Calculated properties

GaNaK₂As₂ (space group No. 72) was studied in r²SCANh, where its average volume per atom equals 27.3 Å³ per atom. Experiment gives GaNaK2As2 (Ibam) a volume of 27.31 Å³/atom (diffraction).

Within r²SCAN+rVV10, Y₆P₅ (space group No. 12) is found to have a formation energy from the elements of -1.72 eV per atom.

Within rev-vdW-DF2, Ge₂Sb₂Se₅ (space group No. 164) is found to have a net magnetic moment μ of 0.00 Bohr magnetons per atom.

Within r2SCAN, Ca₃B₂O₆ (space group No. 58) is found to have a calculated density of 2.90 g/cm3, an energy relative to competing phases of 28 meV per atom and a crystal binding energy relative to isolated atoms of 6.36 eV per atom. As measured, Ca3B2O6 (R-3c) has a density of 3.096 g/cm³ (calculated from X-ray cell).

Within Boltzmann equation in r²SCAN+rVV10, anti-K2NiF4-type Bi₂Ca₄O is found to have a mean phonon Γ/ω (r2SCAN+vdW, 300 K) of 31.3 %.

Within r2SCAN, NiY₄S₃(01-15) (space group No. 166) is found to have a surface formation energy of 0.92 J/m2.

Within G₀W₀@r²SCAN, AlZnPS (space group No. 160) is found to have an offset of the lowest direct bandgap above the fundamental bandgap in one-shot GW before excitonic corrections of 0.00 eV.

HfSi2O6 (space group C2/c) was studied in HSE06, where its a-axis lattice thermal conductivity at 300 K (BTE, HSE06) equals 10.00 W/m·K, its lattice thermal conductivity along the b axis at 300 K from the Boltzmann transport equation with HSE06 equals 10.46 W/m·K, its c-axis lattice thermal conductivity at 300 K from the Boltzmann transport equation with HSE06 equals 14.26 W/m·K, its κ-weighted median phonon MFP (HSE06, BTE, 300 K) equals 52.1 nm, its HSE06-BTE average κ_lat at 300 K with no isotope scattering equals 11.36 W/m·K and its four-phonon scattering rate normalized to the total rate for heat-carrying phonons at 300 K (BTE at the HSE06 level) equals 11.3 %.